Calculated properties

Formula	Symmetry	Case	Theory	Remark	Result	observed
Cr2HfO8	P-3m1	-	DD-r2SCANH with spin-orbit coupling	-	excess of the least direct gap over the band gap by DD-r2SCANH 0.09 eV	-
(210) BiAg₂IF₄ surface	P4/mmm, #123	-	r2SCAN meta-GGA	-	surface energy 0.32 J/m²	-
Pt₃B	P222₁, #17	-	r2SCAN meta-GGA	-	volume 13.8 Å³ per atom	-
(110) Be₂GeSiP₄ surface	I4̄2m, #121	-	r2SCAN+rVV10	may be polar	surface energy 1.48 J/m²	-
As₂S₉	I2₁3, #199	-	rev-vdW-DF2	-	density 0.74 g/cm³; energy above competing phases 165 meV/atom	-
beta-TeO₂	Pbca, #61	-	r2SCAN meta-GGA	-	volume 16.1 Å³ per atom	volume 15.36 Å³/atom (diffraction)
(112̄0) Fe₂Si surface	P3̄m1, #164	slab: large	RPBE	-	adsorption energy of H by RPBE -0.61 eV; adsorption energy of Cl by RPBE -1.20 eV; adsorption energy of H less that of Cl by RPBE 0.58 eV	-
(0001) W₁₀Ba₁₃O₃₉ surface	R3̄m, #166	-	RPBE	on the first side of (0001), next to Ba and O	barrier to splitting gaseous H2 in RPBE 2.47 eV; transition-state energy for splitting H2 in RPBE 2.47 eV	-